crystal	symmetry	system	theory	remark	result	experimental value
ordered Mg0.5Cd0.5Cl2	#13	-	PBE0@PBE	-	calculated direct gap Eg,dir 6.113 eV	-
β-NbNO(010) surface	-	film thickness 10.0 Å	RPBE	-	calculated VBM–CBM gap 0.74 eV	NbNO (P21/c): band gap = 2.1 eV (film)
La4Zr2SiO12	R-3	-	HSE06@PBE	-	calculated VBM–CBM gap 6.25 eV	-
TaMoCo6	#123	tungsten-for-tantalum substitution, 1-in-4 replacement	r²SCAN	doubtful: it includes the strain energy of another functional's geometry	ΔE_sub 0.89 eV	-
Au2InGa2	P63/mmc	-	GGA-PBEsol	-	ΔHf -0.26 eV/atom	-
CoFe	#221	-	r²SCAN	-	total magnetic moment per atom 2.39 μB per atom	saturation moment per atom = 2.5 μB (0 K)
NiClI	#160	two-dimensional structure, number of layers: 1	MS2	doubtful	electron affinity 4.12 eV	-
MnZnS2	-	(110)-oriented film, approx. thickness: 7 Å, orientation: {100} (parent cubic basis)	GGA-PBE	-	total magnetic moment per atom 1.15 μB per atom	-
ordered Sn0.5Ge0.5O2	#65	-	LDA	-	isotropic shear modulus μ (Hill approximation) 113.9 GPa; Young's modulus E in the Hill approximation 291.1 GPa	-
NbW2SiGe5(010) surface	#8	film thickness 4.7 Å	GGA-PBEsol	-	DOS near EF (about ±0.2 eV) 0.635 states/eV per atom	-
rock-salt hafnium mononitride	#225	neutral hafnium vacancy, 32-atom supercell, Hf-rich conditions	SevenNet-0 (machine-learned potential)	-	energy of formation 1.95 eV	-
Ag2CoSn(100) surface	#129	film thickness 4.1 Å	optB88-vdW	-	work function 4.52 eV	-
CoCrS2Br2	#25	-	rVV10	-	cell length a 3.500 angstrom; b-axis length 4.644 angstrom; c lattice constant 7.861 angstrom; density 4.352 g/cc; average nearest-neighbor distance 2.381 angstrom; mean interlayer distance 7.862 angstrom	-
PdIn2(010) surface	#139	film thickness 7.3 Å	optB88-vdW	doubtful	DOS near EF (about ±0.2 eV) 0.437 states/eV per atom	-
marcasite-type ruthenium diantimonide	-	neutral antimony vacancy, 24-atom supercell, Sb-rich conditions	GGA-PBE	-	energy of formation 3.01 eV	-
CaMgSi (calcium magnesium silicide)	#62	(001) facet, film thickness 8.2 Å	GGA-PBEsol	-	electron affinity 2.48 eV	-